[PET-OMAD-S (machine-learned potential)] ZnScAlTe₄ [I-4] (remark: without LO-TO splitting): highest zone-center phonon frequency = 305 cm⁻¹
[DFT-PBEsol] Ti₂WAl₂ [C2/m] (remark: without LO-TO splitting): highest zone-center phonon frequency = 365 cm⁻¹
[DFT-PBEsol] TiO2 [P41212] (remark: without LO-TO splitting): highest zone-center phonon frequency = 998 cm⁻¹ [observed: TiO2 (rutile, P42/mnm): highest zone-centre phonon 826 cm⁻¹ (single crystal, B2g mode)]
[PET-OMAD-S (machine-learned potential)] TiHgS₂ [R-3m] (remark: without LO-TO splitting): highest zone-center phonon frequency = 395 cm⁻¹
[rVV10] C₁₀H₁₄FeN₄O₁₂ [P-1] (remark: without LO-TO splitting): highest zone-center phonon frequency = 3498 cm⁻¹
[DFT-PBEsol] Ca₂HfO₄ [I4/mmm] (remark: without LO-TO splitting): highest zone-center phonon frequency = 671 cm⁻¹
[PET-OMat-S (machine-learned potential)] ordered Hf₀.₅Ti₁.₅CSe [P3m1] (remark: without LO-TO splitting): highest zone-center phonon frequency = 584 cm⁻¹
[MACE-MPA-0 (machine-learned potential)] ordered SrAl₀.₅Ga₀.₅SnH [P3m1] (remark: without LO-TO splitting): highest zone-center phonon frequency = 1311 cm⁻¹
[SevenNet-0 (machine-learned potential)] Pb₂SnZnTe₄ [R-3m] (remark: without LO-TO splitting): highest zone-center phonon frequency = 137 cm⁻¹
[DFT-PBEsol] LaAgO3 [Ama2] (remark: without LO-TO splitting): highest zone-center phonon frequency = 615 cm⁻¹
[DFT (r2SCAN)] CoPt3 [I4/mmm] (remark: without LO-TO splitting): highest zone-center phonon frequency = 195 cm⁻¹
[PET-OMAD-S (machine-learned potential)] Zr5Sn2C3 [R-3m] (remark: without LO-TO splitting): highest zone-center phonon frequency = 580 cm⁻¹
[DFT (r2SCAN)] CuGaClBr₃ [P1] (remark: without LO-TO splitting): highest zone-center phonon frequency = 336 cm⁻¹
[DFT (r2SCAN)] ordered InAs₀.₅SbP₂.₅ [I-4m2] (remark: without LO-TO splitting): highest zone-center phonon frequency = 316 cm⁻¹
[MACE-MPA-0 (machine-learned potential)] C15 PuAl₂ (remark: not the ground state; without LO-TO splitting): highest zone-center phonon frequency = 330 cm⁻¹
[DFT-PBEsol] LaAuO₃ [Pm-3m] (remark: without LO-TO splitting): highest zone-center phonon frequency = 696 cm⁻¹
[DFT-PBEsol] La₄VP₂Se [P2/m] (remark: not the ground state; without LO-TO splitting): highest zone-center phonon frequency = 256 cm⁻¹
[rigid-ion Morse (force field)] ordered BaSn₀.₅Ge₀.₅O₃ [P4/mmm] (remark: without LO-TO splitting): highest zone-center phonon frequency = 708 cm⁻¹
[PET-OMat-S (machine-learned potential)] VRu₂HfN₄ [P3m1] (remark: without LO-TO splitting): highest zone-center phonon frequency = 597 cm⁻¹
[PET-OMat-S (machine-learned potential)] Fe₂Co₂Pd₅Au₃ [Cm] (remark: without LO-TO splitting): highest zone-center phonon frequency = 223 cm⁻¹
[optPBE-vdW] RhCu [I4₁/amd] (remark: without LO-TO splitting): highest zone-center phonon frequency = 235 cm⁻¹
[MACE-MPA-0 (machine-learned potential)] HfPdAuAl [F-43m] (remark: without LO-TO splitting): highest zone-center phonon frequency = 213 cm⁻¹
[DFT-PBEsol] Mo3Pt5 [Pbam] (remark: without LO-TO splitting): highest zone-center phonon frequency = 230 cm⁻¹
[SevenNet-0 (machine-learned potential)] yttrium(III) phosphate [I4₁/amd] (remark: without LO-TO splitting): highest zone-center phonon frequency = 808 cm⁻¹ [observed: highest zone-centre phonon 1056 cm⁻¹ (295 K, micro-Raman)]